Calculated properties

| Crystal | Space group | Case | Functional | Remark | Atomic volume [Å³ per atom] | experiment |
|---|---|---|---|---|---|---|
| ZrAgGa2 | P4/mmm | - | r2SCAN | - | 17.5 | - |
| K$_2$NaF$_3$ | I4/mmm, #139 | - | LDA | - | 15.5 | - |
| Si$_4$Se$_5$SO$_2$ | C2, #5 | - | r2SCAN | - | 23.2 | - |
| Cd$_4$SeTe$_3$ | P3m1, #156 | - | PBEsol | - | 32.6 | - |
| RhKF$_6$ | R-3, #148 | at a pressure of 5 GPa | HSE06 | - | 12.9 | - |
| body-centered tetragonal indium metal | - | ε$_{biax}$ = +1.5% in the (100) plane | PET-OMat-S (machine-learned potential) | - | 28.0 | unstrained In (I4/mmm): volume = 25.49 Å³/atom (diffraction) |
| Ga$_2$AuLa | R-3m, #166 | ε$_{biax}$ = +1.5% in the (0001) plane | r2SCAN+SOC | - | 22.4 | - |
| niobium germanium carbide MAX phase | P6$_3$/mmc, #194 | - | r2SCAN | - | 14.4 | - |
| Sc$_2$SeS$_2$ | Pm, #6 | - | r2SCAN | - | 23.0 | - |
| Sb$_2$S$_2$Se | R-3m, #166 | - | r2SCAN+D3(BJ) | - | 25.2 | - |
| Al$_2$In$_3$P$_2$Sb$_3$ | R3m, #160 | +1.5% strain applied along the [1-100] axis | PET-OMat-S (machine-learned potential) | - | 29.8 | - |
| Zn$_4$Se$_3$Te | Cm, #8 | - | PBEsol | - | 23.7 | - |
| Si2S3Se | P1 | - | PET-MAD-S 1.6+D3(BJ) (machine-learned potential) | - | 25.6 | - |
| NiPdLaP$_2$ | I-4m2, #119 | - | r2SCAN-L | - | 16.7 | - |
| InAlY$_2$O$_6$ | P2$_1$/c, #14 | - | r2SCAN+rVV10 | - | 11.4 | - |
| magnesium dicarbide | P4$_2$/mnm, #136 | ε$_{biax}$ = +1.6% in the (110) plane | LDA | - | 12.5 | - |
| Hf2Si | I4/mcm | -1% uniaxial strain along [110] | r2SCAN | - | 18.4 | - |
| wurtzite MgTe | P63mc | -1% uniaxial strain along [11-20] | r2SCAN | - | 33.7 | unstrained MgTe (P63mc): volume = 32.42 Å³/atom (diffraction) |
| AlAu$_2$Cd | P4/mmm, #123 | - | PBEsol | - | 17.3 | - |
| ZnMn$_2$V | P4/mmm, #123 | - | PBEsol | doubtful | 12.0 | - |
| W$_2$BiCuO$_8$ | P1, #1 | - | PET-MAD-S 1.6+D3(BJ) (machine-learned potential) | - | 13.1 | volume = 13.12 Å³/atom (diffraction) |
| Al4NP3 | Cm | - | PET-OMat-S (machine-learned potential) | - | 17.8 | - |
| 4H-zinc monosulfide | - | - | vdW-DF3-opt2 | - | 19.6 | volume = 19.81 Å³/atom (4-layer polytype, diffraction) |
| ZnCd3S4 | Pm-3m | - | r2SCAN | - | 19.4 | - |